NASICON NaMo2(PO4)3: calculated and measured properties

### Volume
| source | value | notes |
|---|---|---|
| r2SCAN+rVV10 | 13.21 Å³/atom | calculated |
| measured | 13.14 Å³/atom | diffraction |